With DFT-PBEsol, we obtain for the (111) facet of fcc Co (10.0 Å film) a net spin moment of 1.67 μB per atom.
Calculations on RuFe2Ni (P4/mmm) with DFT-PBEsol yield a net spin moment of 1.28 μB per atom.
With DFT-r2SCAN, we obtain for the (111) facet of L12 PtCo3 (4.2 Å film) a net spin moment of 1.62 μB per atom.
With DFT-PBEsol, we obtain for the (101) surface of SrCo2As2 (I4/mmm) (3.7 Å film) a net spin moment of 0.38 μB per atom.
With DFT-r2SCAN, we obtain for the (100) facet of Fe-Co-Ni compound FeCoNi (No. 107) (6.1 Å film) a net spin moment of 1.84 μB per atom.
Calculations on the (0001) facet of C40 VSi2 (No. 180) (10.6 Å film) with DFT-PBE yield a net spin moment of 0.20 μB per atom.
Calculations on the silver chromium sulfide AgCrS2 (No. 160) with DFT-PBE yield a net spin moment of 0.75 μB per atom.
With LDA+U, we obtain for CoCdC2O6 (No. 148) a net spin moment of 0.30 μB per atom.
Calculations on the Mn-Co-Pt-Ni compound Mn2CoPtNi12 (No. 139) with DFT-PBEsol yield a net spin moment of 0.98 μB per atom.
With rev-vdW-DF2, we obtain for a freestanding sheet of manganese platinum sulfide MnPtS4 (No. 10) (1 layer) a net spin moment of 0.50 μB per atom.
Calculations on a (110) film of Nb (about 9 Å thick, with Ti for the outermost Nb) with DFT-PBE (remark: doubtful) yield a net spin moment of 0.56 μB per atom.
Calculations on the (010) facet of Co-Pd-Ni compound CoPd2Ni3 (No. 38) (3.7 Å film) with DFT-r2SCAN yield a net spin moment of 0.90 μB per atom.
In experiments on CoFe (CsCl type (B2), Pm-3m), the saturation moment per atom is 2.35 μB (atomically ordered). With DFT-PBE, we obtain for the Co-Fe compound CoFe (No. 166) a net spin moment of 2.03 μB per atom.
With DFT-PBEsol, we obtain for Co2Ni3 (Immm) a net spin moment of 1.02 μB per atom.
Experiment gives Fe (Im-3m) a saturation moment per atom of 2.22 μB (magnetization). Calculations on alpha-Fe with DFT (LDA) yield a net spin moment of 2.23 μB per atom.
Calculations on the (110) facet of Mn-Au-Zn compound MnAuZn2 (No. 123) (5.9 Å film) with DFT (LDA) yield a net spin moment of 0.78 μB per atom.
With DFT-PBE, we obtain for the (110) surface of Fe2CoPd (P4/mmm) (7.8 Å film) a net spin moment of 2.01 μB per atom.
With DFT-PBE, we obtain for the (010) facet of lithium copper oxide Li2CuO2 (No. 71) (7.4 Å film) (remark: doubtful) a net spin moment of 0.20 μB per atom.
Calculations on the Fe-Co compound Fe4Co (No. 12) with DFT-PBEsol yield a net spin moment of 2.26 μB per atom.
Measurements on DyMn2Si2 (I4/mmm) find a saturation moment per atom of 1.31 μB (ThCr2Si2 type, powder, 4.2 K, at 20 kOe, Faraday method). Calculations on the dysprosium manganese silicide DyMn2Si2 (No. 139) with LDA+U yield a net spin moment of 1.53 μB per atom.
Calculations on a (010) film of FeCoB2 (about 8 Å thick (on the ordered crystal's own axes)) with RPBE yield a net spin moment of 0.42 μB per atom.
Calculations on the (100) surface of NaMnP (P4/nmm) (7.5 Å film) with DFT-PBE yield a net spin moment of 0.69 μB per atom.
With DFT-PBE, we obtain for the (101) facet of ThCr2Si2-type Co2SrP2 (No. 139) (3.5 Å film) a net spin moment of 0.35 μB per atom.
With DFT-PBEsol, we obtain for the (100) facet of MnP-type FeP (5.1 Å film) (remark: not the ground state) a net spin moment of 0.60 μB per atom.